| Formula | Space group | Case | Method | Remark | Computed band-gap energy [eV] | lab value |
|---|---|---|---|---|---|---|
| orthorhombic calcium zirconate | No. 62 | - | G0W0 with spin-orbit coupling | - | 6.3 | - |
| KI | Fm-3m | - | HSE06 | - | 5.0 | band gap = 6.0 eV (rocksalt) |
| double perovskite Ca2NiOsO6 | - | - | r²SCANh | - | 0.7 | band gap = 0.33 eV (polycrystal, transport gap from activated four-probe dc conductivity) |
| Be2SiC2 | No. 115 | - | HSE06 | - | 1.5 | - |
| stannite copper cadmium tin sulfide | - | - | r²SCAN | - | 0.2 | band gap = 1.45 eV |
| RbAuO2 | Cmcm | - | HSE06 | - | 3.3 | - |
| CuAsTe | No. 60 | - | HSE06 | - | 0.0 | - |
| Gd4SnSe3 | No. 166 | - | HSE06 | - | 0.0 | - |
| Hf3MnN | Cmcm | - | r²SCAN | - | 0.0 | - |
| YBO3 (yttrium borate) | No. 62 | - | DD-r²SCANH with spin-orbit coupling | - | 8.1 | - |
| ordered HgTe0.8Se0.2 | No. 160 | - | HSE06+D3 | - | 0.0 | - |
| Ca2GeO4 (calcium orthogermanate) | No. 164 | - | HSE06 | - | 4.9 | - |
| Rb2In2As2O | No. 12 | - | HSE06 | - | 1.6 | - |
| SmCrTeO6 | No. 163 | - | PBE0 | 4f levels left out | 5.3 | - |
| C12N2Br2F8 | No. 14 | - | G0W0 with spin-orbit coupling | - | 4.1 | - |
| CsCO2N4 | P-1 | - | HSE06 | - | 2.7 | - |
| InO(OH) | Pmn21 | - | HSE06 | - | 3.6 | optical gap = 3.7 eV (at an unstated temperature, by diffuse reflectance, on a powder) |
| MgIrF6 | No. 148 | - | HSE06 | - | 2.1 | - |
| CaLaCrTiO6 | Pc | - | r²SCAN | - | 2.1 | - |
| Bi6WO12 | No. 148 | - | r²SCAN | - | 2.7 | - |
| BiGaS3 | No. 11 | - | GW (G0W0@HSE06) | - | 2.6 | - |
| NaMnIO6 | P312 | - | r²SCAN+U | - | 2.5 | - |
| K3BrCl2 | No. 164 | - | HSE06 | - | 5.8 | - |
| Mg2ZnS3 | No. 36 | - | r²SCAN+rVV10 | - | 3.7 | - |
| AsF5 (arsenic pentafluoride) | No. 194 | - | QSGW | - | 12.8 | - |
| LiBaP3O9·3H2O | No. 2 | start: r²SCAN | GW (G0W0@r²SCAN) | - | 9.3 | - |
| CsBiO2 | No. 15 | - | r²SCAN+rVV10 | - | 2.6 | - |
| CaPrNi2O6 | No. 11 | - | r²SCAN | 4f levels left out | 0.0 | - |
| zincblende indium phosphide | No. 216 | - | HSE06 | - | 1.4 | band gap = 1.3 eV (300 K) |
| ScRuSi | Pnma | - | HSE06 | - | 0.0 | band gap = 0 eV (a metal, no gap) |
| Hg3ZnS4 | P-43m | - | HSE06 | - | 1.0 | - |
| La2MgMnO6 | No. 148 | - | HSE06 | - | 4.2 | - |